{"formula": "LaCuF₆", "sg": "#166", "xc": "SevenNet-l3i5+D3(BJ) (machine-learned potential)", "remark": "without LO-TO splitting", "highest zone-center phonon [cm-1]": 522}
{"formula": "Sc₃NiGa₃Ge₂", "sg": "#189", "xc": "DFT-HSE06", "remark": "without LO-TO splitting", "highest zone-center phonon [cm-1]": 273}
{"formula": "Y₃Tl", "sg": "#221", "xc": "DFT-PBEsol", "remark": "without LO-TO splitting", "highest zone-center phonon [cm-1]": 173}
{"formula": "TaFeNi₂", "sg": "#123", "xc": "DFT-HSE06", "remark": "doubtful: the cell isn't fully relaxed; without LO-TO splitting", "highest zone-center phonon [cm-1]": 276}
{"formula": "Ag7Bi3", "sg": "C2/m", "xc": "DFT-PBEsol", "remark": "without LO-TO splitting", "highest zone-center phonon [cm-1]": 124}
{"formula": "Mg₂PdH₄", "sg": "#139", "xc": "SOGGA11", "remark": "without LO-TO splitting", "highest zone-center phonon [cm-1]": 1891}
{"formula": "CrPt₆Ga", "sg": "#123", "xc": "MACE-MPA-0 (machine-learned potential)", "remark": "without LO-TO splitting", "highest zone-center phonon [cm-1]": 217}
{"formula": "Ru₃Ni", "sg": "#123", "xc": "PET-OMat-S (machine-learned potential)", "remark": "without LO-TO splitting", "highest zone-center phonon [cm-1]": 233}
{"formula": "Ba₂ScTaO₆", "sg": "#123", "case": "-1.5% [001] uniaxial strain, lateral dimensions fixed", "xc": "DFT-PBEsol", "remark": "without LO-TO splitting", "highest zone-center phonon [cm-1]": 790}
{"formula": "tungsten triselenide (WSe₃)", "sg": "#127", "xc": "PET-OMAD-S (machine-learned potential)", "remark": "without LO-TO splitting", "highest zone-center phonon [cm-1]": 346}
{"formula": "KNa₅As₂", "sg": "#71", "xc": "DFT (LDA)", "remark": "without LO-TO splitting", "highest zone-center phonon [cm-1]": 254}
{"formula": "Mn₆Ga₂C", "sg": "#225", "xc": "PET-OMat-S (machine-learned potential)", "remark": "without LO-TO splitting", "highest zone-center phonon [cm-1]": 627}
{"formula": "VFeGaC", "sg": "#164", "xc": "DFT-r2SCAN", "remark": "without LO-TO splitting", "highest zone-center phonon [cm-1]": 711}
{"formula": "MgHg2SeTe2", "sg": "Immm", "xc": "DFT-r2SCAN", "remark": "without LO-TO splitting", "highest zone-center phonon [cm-1]": 194}
{"formula": "Na₂InBO₄", "sg": "#82", "xc": "SevenNet-l3i5 (machine-learned potential)", "remark": "without LO-TO splitting", "highest zone-center phonon [cm-1]": 795}
{"formula": "gray arsenic", "sg": "#166", "case": "biaxially strained by +1.2% in the (0001) plane", "experiment": "As (R-3m): highest zone-centre phonon = 256 cm⁻¹ (at room temperature, by Raman spectroscopy, on a single crystal)", "xc": "DFT (LDA)", "remark": "without LO-TO splitting", "highest zone-center phonon [cm-1]": 230}
{"formula": "Fe₂Mn", "sg": "#63", "xc": "PET-OMat-S (machine-learned potential)", "remark": "without LO-TO splitting", "highest zone-center phonon [cm-1]": 262}
{"formula": "Sn₂GeSi₅", "sg": "#35", "xc": "GFN1-xTB (tight binding)", "remark": "without LO-TO splitting", "highest zone-center phonon [cm-1]": 467}
{"formula": "Mn₂InAl", "sg": "#123", "xc": "DFT-PBEsol", "remark": "without LO-TO splitting", "highest zone-center phonon [cm-1]": 332}
{"formula": "K₂NaAg₃C₆", "sg": "#12", "xc": "MACE-MPA-0 (machine-learned potential)", "remark": "without LO-TO splitting", "highest zone-center phonon [cm-1]": 1934}
{"formula": "C₈H₇NO₂", "sg": "#4", "case": "at 1 gigapascals", "xc": "r2SCAN+D3(BJ)", "remark": "without LO-TO splitting", "highest zone-center phonon [cm-1]": 3423}
{"formula": "YSiNO2", "sg": "Imma", "xc": "SevenNet-l3i5 (machine-learned potential)", "remark": "without LO-TO splitting", "highest zone-center phonon [cm-1]": 852}
{"formula": "SrAu₄Sb₄", "sg": "#87", "xc": "DFT-PBEsol", "remark": "without LO-TO splitting", "highest zone-center phonon [cm-1]": 176}
{"formula": "chlorine (Cl)", "sg": "#64", "experiment": "highest zone-centre phonon = 540 cm⁻¹ (15 K, Raman spectroscopy)", "xc": "vdW-DF-cx", "remark": "without LO-TO splitting", "highest zone-center phonon [cm-1]": 437}
{"formula": "Nb₂Ru₂GeSi", "sg": "#26", "xc": "PET-OMat-S (machine-learned potential)", "remark": "without LO-TO splitting", "highest zone-center phonon [cm-1]": 401}
{"formula": "Ca₆Ga₂O", "sg": "#225", "xc": "HISS", "remark": "without LO-TO splitting", "highest zone-center phonon [cm-1]": 321}
{"formula": "C₄₀H₆₀N₂O₆", "sg": "#2", "case": "at 4 gigapascals", "xc": "rVV10", "remark": "without LO-TO splitting", "highest zone-center phonon [cm-1]": 3189}
{"formula": "Rh₃Zn₂As", "sg": "#164", "xc": "DFT-PBEsol", "remark": "without LO-TO splitting", "highest zone-center phonon [cm-1]": 236}
{"formula": "Cd4Hg4Se7Te", "sg": "Pmm2", "xc": "Stillinger-Weber (force field)", "remark": "without LO-TO splitting", "highest zone-center phonon [cm-1]": 241}
{"formula": "InAl₂", "sg": "#164", "case": "biaxially strained by -2% in the (0001) plane", "xc": "PET-MAD-S 1.6 (machine-learned potential)", "remark": "without LO-TO splitting", "highest zone-center phonon [cm-1]": 286}
{"formula": "FePt₆In", "sg": "#123", "xc": "PET-OMat-S (machine-learned potential)", "remark": "without LO-TO splitting", "highest zone-center phonon [cm-1]": 194}
{"formula": "C₈H₁₀ClN₃O", "sg": "#2", "case": "at 0.5 gigapascals", "xc": "PET-OMAD-S+D3(BJ) (machine-learned potential)", "remark": "doubtful: it relaxed to a cell whose proportions differ from the given one's by over 8%; without LO-TO splitting", "highest zone-center phonon [cm-1]": 3374}